## RbCd$_4$P$_2$As (R$\bar{3}$m), neutral vacant P site (VP), supercell of 32 atoms
r2SCAN results
average outward relaxation of the first-neighbor shell around the defect: -0.071 Å
largest atomic shift in the host crystal: 0.701 Å

## TlCdZrF$_7$ (Cmcm)
HSE06 results
unit-cell edge length a: 6.861 Å
b-axis lattice constant: 11.24 Å
cell length c: 8.549 Å
measured: a = 6.784 Å (single crystal, single-crystal X-ray diffraction, on the paper's own axes)

## Pd$_3$As (P1), neutral vacant As site (VAs), 32-atom cell, Pd-rich growth conditions
r2SCAN results
formation energy: 0.81 eV

## KAgCO$_3$ (silver potassium carbonate) (Pcca), neutral native O interstitial (O$_{i}$), 24-atom cell, μ$_i$ = μ$_i$(pure element)
rSCAN results
remark: doubtful: it includes the strain energy of another functional's geometry
formation energy: 1.74 eV

## monoclinic CaGe$_2$O$_5$, P atom occupying a Ge lattice site (PGe) (6-fold site), site fraction 1/8
PBEsol results
remark: doubtful: the cells may differ in a second way, such as a distortion that only some of them made, so their differences needn't come from the stated change
calculated maximum gap around the Fermi energy: 2.421 eV

## ScFe12 (I4/mmm), Ru substituting for Fe (site 3 of 3), 1 in 24
r2SCAN results
near-Fermi-level density of states (DOS, window half-width ≈ 0.4 eV): 0.653 states/eV per atom
spin polarisation near the Fermi level: -17.90 %
net spin magnetization integrated over the cell: 55.64 μB
maximum local spin moment: 2.743 μB

## NaLiZnO$_2$ (C2/m)
HSE06 results
calculated maximum gap around the Fermi energy: 3.427 eV
calculated HOMO-LUMO energy gap ΔE$_{HL}$: 3.427 eV

## TiRh$_4$Zn$_2$Al (P4/mmm), vanadium atom occupying a Ti lattice site, site fraction 1/4
r2SCAN results
unit-cell edge length a: 4.222 Å
cell length c: 6.031 Å
⟨d⟩ from the doped site to its 8 NNs: 2.580 Å
ΔV/V (per-atom volumes): -0.485 %

## CaYPt4Sn2 (P-6m2), (11-20) surface, 4.5 Å film
PBEsol results
surface energy γ: 1.20 J m-2

## MgScPt(10$\bar{1}$0) slab (P$\bar{6}$2m), t$_{film}$ = 6.1 Å
PBEsol results
work function Φ: 3.60 eV

## Ti$_3$VC$_2$N$_2$ (P4/mmm), neutral vacant vanadium site (Va$_{V}$), supercell of 32 atoms
PBEsol results
near-Fermi-level density of states (DOS, window half-width ≈ 0.4 eV): 0.375 states/eV per atom

## Zn$_2$In$_2$S$_5$ (R3m), ultrathin sheet, 1 layer thick
PET-OMAD-S+D3(BJ) (machine-learned potential) results
enthalpy of formation: -0.62 eV/atom

## Ta2NbW3 (Cmmm)
MACE-MPA-0 (machine-learned potential) results
bulk modulus B$_0$: 288 GPa

## Sr6Pt2Au (P-31m), (11-20) surface, 7.4 Å film
SOGGA results
remark: doubtful: it includes the strain energy of another functional's geometry
surface energy γ: 0.62 J m-2

## Ti$_6$ZnBi (P$\bar{6}$m2), Pb atom occupying a Bi lattice site (PbBi), site fraction 1/6
optB88-vdW results
remark: doubtful: it includes the strain energy of another functional's geometry
energy of substitution: 0.22 eV

## NbMoSe$_4$ (C2/m), ultrathin sheet, 3-layer stack
r2SCAN results
near-Fermi-level density of states (DOS, window half-width ≈ 0.2 eV): 0.547 states/eV per atom

## face-centered cubic cobalt metal, In at a substitutional site (InCo), site fraction 1/27
LDA results
near-Fermi-level density of states (DOS, window half-width ≈ 0.4 eV): 1.221 states/eV per atom
spin polarisation near the Fermi level: -56.06 %
net spin magnetization integrated over the cell: 40.69 μB
maximum local spin moment: 1.650 μB

## Zr$_3$Ta$_2$WC$_6$ (P1)
PBEsol results
near-Fermi-level density of states (DOS, window half-width ≈ 0.4 eV): 0.308 states/eV per atom

## Au$_5$Ag$_2$In$_3$ (C2/c)
HSE06 results
remark: doubtful: it includes the strain energy of another functional's geometry
enthalpy of formation: -0.12 eV/atom

## SrMgAg$_2$Zn$_2$(11$\bar{2}$0) slab (P$\bar{3}$m1), t$_{film}$ = 4.5 Å
PBEsol results
remark: doubtful
near-Fermi-level density of states (DOS, window half-width ≈ 0.2 eV): 0.604 states/eV per atom

## InGa$_5$P$_6$ (P$\bar{4}$m2), neutral vacant Ga site (VGa) (site 1 of 3), 24-atom cell, μ$_i$ = μ$_i$(pure element)
WC results
remark: doubtful: it includes the strain energy of another functional's geometry
formation energy: 4.32 eV

## TaAsO5 (P4/n), (100) surface, 10.0 Å film
r2SCAN+D3(BJ) results
surface energy γ: 1.49 J m-2

## Ag2MnSnS4 (I-4), Ge substituting for Sn, 1 in 4
HSE06 results
calculated maximum gap around the Fermi energy: 1.979 eV
calculated HOMO-LUMO energy gap ΔE$_{HL}$: 1.979 eV
net spin magnetization integrated over the cell: 0.000 μB
maximum local spin moment: 4.460 μB
measured: undoped Ag2MnSnS4 (monoclinic): band gap = 2.0 eV

## Ca$_2$CdBi$_2$ (Cmc2$_1$), In atom occupying a Cd lattice site (InCd), site fraction 1/6
r2SCAN+SOC results
remark: doubtful: it includes the strain energy of another functional's geometry
energy of substitution: 0.68 eV

## Ti$_3$VC$_2$Sb$_2$(11$\bar{2}$0) slab (P3m1), t$_{film}$ = 6.4 Å
r2SCAN+SOC results
work function Φ: 4.07 eV

## Ca3Co2O6 (R-3c), Pt substituting for Co (site 1 of 2), 1 in 8
r2SCAN+rVV10 results
energy of substitution: 2.20 eV

## MgZrAg(100) slab (P4/nmm), t$_{film}$ = 11.5 Å
r2SCAN results
work function Φ: 3.44 eV

## YPd$_5$Al$_2$(100) slab (I4/mmm), t$_{film}$ = 4.1 Å
r2SCAN results
work function Φ: 4.14 eV

## CaYAuAg (F$\bar{4}$3m), neutral vacant Ca site (VCa), 32-atom cell, μ$_i$ = μ$_i$(pure element)
r2SCAN results
formation energy: 2.07 eV

## Au3CuIn2Sn6 (P-3m1)
r2SCAN results
near-Fermi-level density of states (DOS, window half-width ≈ 0.4 eV): 0.387 states/eV per atom

## Ta3NbC (P-1), neutral Ta vacancy (site 2 of 3), 30-atom cell
r2SCAN results
near-Fermi-level density of states (DOS, window half-width ≈ 0.4 eV): 0.693 states/eV per atom

## trirutile MgBi$_2$O$_6$, Ga atom occupying a Mg lattice site (GaMg), site fraction 1/4
r2SCAN results
unit-cell edge length a: 4.844 Å
cell length c: 9.799 Å
⟨d⟩ from the doped site to its 6 NNs: 2.015 Å
ΔV/V (per-atom volumes): 0.441 %